compound & symmetry & case & theory & result & observed \\
\hline
ordered Hf0.5Zr0.5TiMnRu & P-4m2 & - & DFT-PBEsol & bulk modulus B_0 195 GPa & - \\
ordered SnSe0.5Te0.5 & Cm & -0.5% uniaxial deformation along [100] & r²SCAN+rVV10 & cell parameter a 11.91 Å; b lattice parameter 4.325 Å; cell parameter along the c axis 4.643 Å; volumetric mass density 6.166 g/cc; mean nearest-neighbour distance 2.799 Å; minimum first-shell distance around Te 2.974 Å & - \\
B2 YbZn & Pm-3m & - & TPSS & volume per atom 21.6 Å^3/atom & volume = 23.90 Å³/atom (diffraction) \\
BaV4O9 & Pmmn & - & DFT-r2SCAN & volumetric mass density 4.808 g/cc; mean nearest-neighbour distance 1.881 Å; cell parameter a 3.759 Å; b lattice parameter 14.32 Å; cell parameter along the c axis 6.224 Å; avg. NN distance at the V site (6 neighbors) 1.940 Å & - \\
LaYMn2Al6 & Fm-3m & - & DFT-PBEsol & formation energy per atom -0.28 eV/atom & - \\
TiMo & Pmmn & - & HISS+SOC & DOS within ~0.2 eV of E_F 0.638 states/eV per atom & - \\
AgCd2AlSe4 & Cm & +1.5% uniaxial deformation along [100] & PET-OMat-S (machine-learned potential) & energy relative to the unstrained structure 0.828 meV per atom; uniaxial stress σ (positive in tension) 0.650 GPa & - \\
MoP2 & C2/m & -2.4% uniaxial deformation along [001] & DFT (LDA) & DOS within ~0.2 eV of E_F 0.264 states/eV per atom; energy relative to the unstrained structure 8.682 meV per atom; uniaxial stress σ (positive in tension) -7.765 GPa & - \\